2H-aluminum phosphide | DFT-LDA | E_form -0.6 eV per atom [observed: AlP (F-43m): formation enthalpy -39.8 kcal/mol (298 K)]
GeBiSbSe4 (space group #119) | DFT (PBEsol) | E_form -0.2 eV per atom
ordered Ga2Se1.5Te1.5 (space group #10) | PBE+rVV10L (remark: doubtful: it includes the strain energy of another functional's geometry) | E_form -0.3 eV per atom
Zr3TaS8 (space group #10) | SCAN (remark: doubtful: it includes the strain energy of another functional's geometry) | E_form -1.6 eV per atom
Co2Ag3Cu11 (space group #156) | DFT-LDA | E_form 0.2 eV per atom
ScB3N4 (space group #25) | PET-OMat-S (machine-learned potential) (remark: doubtful: it includes the strain energy of another functional's geometry) | E_form -0.5 eV per atom
CaHfCd4Sb4 (space group #10) | RPBE | E_form -0.2 eV per atom
spinel silicon nitride | DFT-LDA (remark: doubtful: it includes the strain energy of another functional's geometry) | E_form -1.4 eV per atom [observed: formation enthalpy -776 kJ/mol, or -1.149 eV/atom (powder, oxide melt drop solution calorimetry)]
GaAl2SbAs2 (space group I-4m2) | DFT (PBE) | E_form -0.3 eV per atom
BAl3C3 (space group #194) | DFT (PBEsol) | E_form 0.6 eV per atom
Ru6PbGe (space group P-6m2) | optB88-vdW (remark: doubtful: it includes the strain energy of another functional's geometry) | E_form 0.5 eV per atom
ScInN2 (space group C2/m) | PET-OMat-S (machine-learned potential) | E_form -0.8 eV per atom
K3NiSn4 (space group Pmmn) | DFT (PBE) | E_form -0.2 eV per atom
fluorite-type lutetium dihydride (space group #225) | DFT (PBE) | E_form -0.7 eV per atom [observed: formation enthalpy -49.5 kcal/mol, or -0.716 eV/atom (from dissociation pressures)]
TiInN2 (space group P4/mmm) | r2SCAN meta-GGA | E_form -0.6 eV per atom
Sr13Co2Al12 (space group C2/m) | DFT (PBE) | E_form -0.1 eV per atom
hexagonal elpasolite Cs2NaCrF6 | PBE+U | E_form -3.1 eV per atom
BaCuV2F11 (space group I4/m) | PBE+U | E_form -3.0 eV per atom
HfTiB2 (space group P21/m) | PET-OMat-S (machine-learned potential) | E_form -0.7 eV per atom
HfSi6C4Ge3 (space group #160) | LAK (remark: doubtful: it includes the strain energy of another functional's geometry) | E_form 0.2 eV per atom
AuCrTe2 (space group #164) | DFT (PBE) | E_form 0.0 eV per atom
cubic lead titanate (space group #221), Pm-3m starting model | DFT (PBE) (remark: doubtful: it includes the strain energy of another functional's geometry) | E_form -2.3 eV per atom [observed: PbTiO3 (tetragonal, P4mm): formation enthalpy -1145.2 kJ/mol (298 K)]
MgSnO2, nanosheet | PBE+D3(BJ) | E_form -1.7 eV per atom
CuSn4 (space group #68) | DFT (PBEsol) | E_form 0.0 eV per atom
thiospinel CuRh4FeS8 | DFT-LDA (remark: doubtful: it includes the strain energy of another functional's geometry) | E_form -0.7 eV per atom
ordered In0.5Al0.5N (space group #156) | PET-OMAD-S (machine-learned potential) | E_form -0.6 eV per atom
monoclinic hafnium oxide (space group #14) | DFT (PBE) (remark: doubtful: it includes the strain energy of another functional's geometry) | E_form -3.6 eV per atom [observed: formation enthalpy -1144.7 kJ/mol (monoclinic, 298 K)]
TaWCN (space group #25) | SevenNet-l3i5 (machine-learned potential) | E_form -0.5 eV per atom
MoTiSi2 (space group #166) | DFT (PBE) | E_form -0.1 eV per atom
tantalum ditelluride (TaTe2) (space group #194) | PBE+D3(BJ) | E_form -0.3 eV per atom
Cu4In3GaO8 (space group #12) | DFT-LDA | E_form -1.3 eV per atom
Na2GaAlO4 (space group #7) | r2SCAN meta-GGA (remark: doubtful: it includes the strain energy of another functional's geometry) | E_form -2.5 eV per atom